inverse weberite Fe2F5·2H2O: calculated and measured properties

Volume. Calculations give 10.36 Å³/atom with r2SCAN+U. In the lab it is 10.37 Å³/atom (diffraction), 10.36 Å³/atom (diffraction) and 10.37 Å³/atom (diffraction).

Density. Calculations give 2.99 g/cm³ with r2SCAN+U. In the lab it is 2.94 g/cm³ (single crystal, measured density).